crystal & space group & system & functional & remark & result & experiment \\
\hline
(1 0 0) BaPdO$_3$ surface & #12 & 19.5 Å thick film & HSE06 hybrid DFT & - & calculated E$_g$ (direct) 3.418 eV & - \\
Hf$_2$SSe$_3$ & #11 & - & HSE06+D3(BJ) & - & calculated E$_g$ (direct) 1.443 eV; hole eff. mass (directional harmonic avg.) 0.281 mₑ & Hf2SSe3 (alloy, P-3m1): band gap = 1.35 eV (300 K, optical absorption edge) \\
InAl2NP2 & Imm2 & (100) surface, 9.4 Å film & DFT (PBEsol) & - & calculated E$_g$ (direct) 1.371 eV & - \\
(0001) Fr$_2$RbSb surface & #194 & 6.0 Å thick film & r2SCAN meta-GGA & - & calculated E$_g$ (direct) 0.664 eV & - \\
(1 0 1) RbAuS$_2$ surface & #127 & 14.5 Å thick film & HSE06 hybrid DFT & - & calculated E$_g$ (direct) 1.938 eV & - \\
(0 1 0) Cs$_2$PdS$_2$ surface & #71 & 18.4 Å thick film & HSE12s & - & calculated E$_g$ (direct) 1.878 eV & - \\
CdZn$_3$Te$_4$ & #160 & - & HISS & - & calculated E$_g$ (direct) 2.142 eV & - \\
tetragonal CsAgCl$_2$ & - & - & HSEsol & - & calculated E$_g$ (direct) 3.834 eV & - \\
(11-20) CsKCd$_2$P$_2$ surface & #164 & 6.6 Å thick film & HSE06 hybrid DFT & - & calculated E$_g$ (direct) 1.284 eV & - \\
(0 0 1) YAgSSe surface & #4 & 13.0 Å thick film & r2SCAN meta-GGA & - & calculated E$_g$ (direct) 1.947 eV & - \\
LiCl$_2$ & #2 & - & BLYP+D3 & - & calculated E$_g$ (direct) 2.578 eV & - \\
(0 0 1) GeTe$_2$ surface & #15 & 11.5 Å thick film & HSE12s & - & calculated E$_g$ (direct) 1.182 eV & - \\
(11-20) InAl$_3$N$_4$ surface & #160 & 8.0 Å thick film & HSEsol+SOC & - & calculated E$_g$ (direct) 2.383 eV & - \\
Cd2Zn3S2Se3 & R3m & (11-20) surface, 8.0 Å film & HISS & - & calculated E$_g$ (direct) 3.107 eV & - \\
Ta$_2$W$_2$S$_7$Se & #8 & freestanding sheet, number of layers: 1 & HSE06+D3(BJ) & - & calculated E$_g$ (direct) 0.576 eV & - \\
(1 0 1) Sr$_3$Al$_2$O$_6$ surface & #139 & 3.7 Å thick film & r2SCAN+D4 & - & calculated E$_g$ (direct) 3.481 eV & bulk Sr3Al2O6 (Pa-3): band gap = 6.3 eV \\
(0 1 0) Zn$_5$S$_2$SeTe$_2$ surface & #8 & 6.0 Å thick film & r2SCAN meta-GGA & - & calculated E$_g$ (direct) 2.533 eV & - \\
(0 1 0) LuBiO$_4$ surface & #15 & 16.4 Å thick film & HSEsol+SOC & - & calculated E$_g$ (direct) 2.418 eV & - \\
(0 0 1) Na$_3$Ca$_2$TaO$_6$ surface & #70 & 14.6 Å thick film & MVS & - & calculated E$_g$ (direct) 3.554 eV & - \\
Ga3NP2 & Imm2 & - & DFT-LDA & - & calculated E$_g$ (direct) 0.152 eV & - \\
ZrSn$_4$S$_{10}$ & #12 & freestanding sheet, number of layers: 1 & HSE06+D3(BJ) & - & calculated E$_g$ (direct) 2.278 eV & - \\
NaTlO$_2$ & #141 & - & DFT-LDA & - & calculated E$_g$ (direct) 1.567 eV & - \\
(1 0 0) RbNaSe surface & #129 & 9.6 Å thick film & HSEsol & - & calculated E$_g$ (direct) 2.571 eV & - \\
(0 1 0) Rb$_4$Au$_2$O surface & #12 & 10.8 Å thick film & HSE06 hybrid DFT & - & calculated E$_g$ (direct) 1.653 eV & - \\
(0 0 1) IrSbTe surface & #198 & 6.4 Å thick film & vdW-DF-cx & - & calculated E$_g$ (direct) 0.357 eV & - \\
(11-20) MgCuAs surface & #156 & 4.1 Å thick film & HSE12s & - & calculated E$_g$ (direct) 1.270 eV & - \\
Tl4InBr5 & I4/m & - & HISS+SOC & - & calculated E$_g$ (direct) 2.563 eV & - \\
(11-20) Mg$_2$Cd$_3$S$_4$Se surface & #160 & 4.1 Å thick film & HSE12s & - & calculated E$_g$ (direct) 3.297 eV & - \\
K2NaSbO4 & I-4 & (100) surface, 12.2 Å film & HISS+SOC & - & calculated E$_g$ (direct) 5.174 eV & - \\
(0 1 0) Li$_2$BrI surface & #8 & 10.8 Å thick film & HSE06 hybrid DFT & - & calculated E$_g$ (direct) 5.496 eV & - \\
(0 1 0) perovskite BiInO$_3$ surface & #33 & 5.6 Å thick film & r2SCAN+D3(BJ) & - & calculated E$_g$ (direct) 3.207 eV & - \\
FrLiMgTe2 & I-4m2 & (100) surface, 6.9 Å film & HISS & doubtful: the cells may differ in a second way, such as a distortion that only some of them made, so their differences needn't come from the stated change & calculated E$_g$ (direct) 2.243 eV & - \\